Computed values

At the HSE06 hybrid DFT level, a neutral tellurium monovacancy (V_Te) (site 7 of 8) in MgCd₆HgTe₈ [P1, triclinic] (32-atom cell, from the pure elements) (remark: doubtful: it includes the strain energy of another functional's geometry) shows an energy of formation of 2.96 eV.
At the DFT (PBEsol) level, a neutral gold monovacancy (V_Au) (site 2 of 5) in Au₁₂CuIn₃ [P4/mmm, tetragonal] (32-atom cell, from the pure elements) shows an energy of formation of 0.33 eV.
According to optB88-vdW, the (100) face of Ag₈Sn₃ [C2/m, monoclinic] (4.5 Å film) has a vacuum work function of 4.44 eV.
At the HSE06 hybrid DFT level, the (100) face of ScPt₂Zn [I4̄m2, tetragonal] (7.6 Å film) (remark: doubtful: it includes the strain energy of another functional's geometry) shows a γ_surf of 1.80 J/m^2.
Experiment gives Bi2Se2Te (alloy, R-3m) a band gap of 0.25 eV (ARPES at 10-80 K). At the DFT-LDA level, skippenite (Bi₂Se₂Te) [R3̄m, rhombohedral] shows a calculated largest energy gap near the Fermi level of 0.618 eV and a calculated energy of the lowest unoccupied state relative to the highest occupied state of 0.618 eV.
According to HSE06 hybrid DFT, La₁₂AgAu₂Zn₆Al₃ [C2, monoclinic] (remark: doubtful: it includes the strain energy of another functional's geometry) has a mixing enthalpy with respect to C2/m La₄AgZn₂Al and C2/m La₄AuZn₂Al of -1.056 meV atom⁻¹.
According to PBEsol+DMFT, cubic rubidium nickel fluoride [Pm3̄m, cubic] has a maximum PM-phase persistent d-shell moment of 1.933 μB and a largest unscreened (instantaneous) d-shell local moment of 1.950 μB.
According to HSE06 hybrid DFT, the (112̄0) face of Sr₂AsCl [R3̄m, rhombohedral] (8.9 Å film) has a calculated band gap of 1.56 eV.
At the r2SCAN meta-GGA level, the (101̄0) face of FeCo₅ [P3̄m1, trigonal] (10.2 Å film) (remark: doubtful: the cells may differ in a second way, such as a distortion that only some of them made, so their differences needn't come from the stated change) shows a magnetization M of 1.99 μB per atom.
At the r2SCAN meta-GGA level, sodium at the hafnium position (Na_Hf) in hafnium pentatelluride [Cmcm, orthorhombic] (1 in 6) shows a calculated energy of the lowest unoccupied state relative to the highest occupied state of 0.000 eV.
At the HSEsol level, Ti₃Ni₃GeSi₂ [P6̄2m, hexagonal] shows a calculated band gap of 0.00 eV.
According to PET-OMat-S (machine-learned potential), silver at the rhodium position (Ag_Rh) in Hf₃FeRh₂ [P4/mmm, tetragonal] (1 in 8) has a substitution energy of 2.08 eV.
At the SevenNet-l3i5 (machine-learned potential) level, a neutral fluorine monovacancy (V_F) in sodium hexafluorobismuthate [R3̄, rhombohedral] (32-atom cell, from the pure elements) shows an energy of formation of 2.16 eV.
At the r2SCAN meta-GGA level, Fe₆Pt₂PdNi [P4mm, tetragonal] shows a formation energy per atom of -0.16 eV per atom.
At the DFT (PBEsol) level, Zn₂Ge₂Sb₃P [C2, monoclinic] shows a polycrystalline shear modulus in the Voigt-Reuss-Hill approximation of 32.50 GPa, an aggregate Young's modulus Y (VRH) of 82.18 GPa, a max. Γ phonon freq. (computed cell) of 334.9 1/cm, a mixing enthalpy with respect to I4̄2d ZnGeP₂ and I4̄2d ZnGeSb₂ of 21.84 meV atom⁻¹, a ν_VRH of 0.264 and a polycrystalline longitudinal sound velocity of 4.322 km s⁻¹.
At the SevenNet-0 (machine-learned potential) level, Ni₃AgC [Pm3̄m, cubic] shows an average volume per atom of 11.3 A^3/atom.
At the HSE06 hybrid DFT level, the (101) surface of La2NiAl4Ge2 [I4/mmm] (16.6 Å film) shows a DOS within ~0.2 eV of EF of 0.305 states/eV per atom.
At the HISS level, CrTaC₂ [P4/mmm, tetragonal] shows a magnetization M of 0.67 μB per atom.
At the DFT-LDA level, the (0001) surface of Nb4V2Mo3 [P-3m1] (16.3 Å film) shows a vacuum work function of 3.79 eV.
According to TASK, TiSe₅ [Cmcm, orthorhombic] has a calculated energy of the lowest unoccupied state relative to the highest occupied state of 0.000 eV.
According to HSE06 hybrid DFT, Cs₂HOCl [P2₁/m, monoclinic] has a calculated band gap of 5.04 eV.
According to r2SCAN meta-GGA, silver at the magnesium position (Ag_Mg) (12-fold site) in Mg₉LaGa₃ [P1̄, triclinic] (1 in 18) has a DOS within ~0.4 eV of EF of 0.357 states/eV per atom.
According to r2SCAN+SOC, bismuth at the antimony position (Bi_Sb) in NiAs-type cobalt monoantimonide (1 in 16) (remark: doubtful: it includes the strain energy of another functional's geometry) has a substitution energy of 0.97 eV.
According to r2SCAN meta-GGA, the (110) face of VWSn [I4/mmm, tetragonal] (8.9 Å film) (remark: doubtful) has a γ_surf of 1.77 J/m^2.
At the HSE06 hybrid DFT level, a neutral niobium monovacancy (V_Nb) (site 1 of 2) in Nb₂WSe₂Te₄ [P3m1, trigonal] (36-atom cell, from the pure elements) (remark: doubtful: it includes the strain energy of another functional's geometry) shows an energy of formation of 2.58 eV.
At the BEEF-vdW level, zirconium at the scandium position (Zr_Sc) (site 2 of 4) in Sc₆CoAg₂ [Amm2, orthorhombic] (1 in 18) (remark: doubtful: it includes the strain energy of another functional's geometry) shows a substitution energy of -0.04 eV.
According to DFT (PBEsol), Pb2Sn2Se2STe [Pmm2] has an average volume per atom of 27.8 A^3/atom.
Experimentally, CuBiS2 (emplectite, Pnma) has a density of 6.38 g/cm³. According to HSE06 hybrid DFT, CuBiS₂ [R3̄m, rhombohedral] has a lattice constant a of 4.196 Å, a c-axis length of 21.46 Å, a D_calc of 5.127 g cm⁻³, a ⟨dNN⟩ of 2.304 Å and a closest atom–atom distance of 2.132 Å.
According to DFT (PBEsol), MgAlGaSe₂Te₂ [C2, monoclinic] has a polycrystalline longitudinal sound velocity of 3.516 km s⁻¹, a transverse elastic wave velocity in the polycrystal of 1.946 km s⁻¹ and a Debye temperature from elastic constants of 211.7 K.
At the r2SCAN meta-GGA level, Al₄Te₃S [Pm3̄m, cubic] shows an average volume per atom of 23.2 A^3/atom.
At the HSE06 hybrid DFT level, a neutral O interstitial in Nb15In [Pm-3m] (32-atom cell, In-rich) (remark: doubtful: it includes the strain energy of another functional's geometry) shows an energy of formation of -3.60 eV.
At the r2SCAN meta-GGA level, NaAg₃ZrS₄ [P4̄3m, cubic] shows an average volume per atom of 25.4 A^3/atom.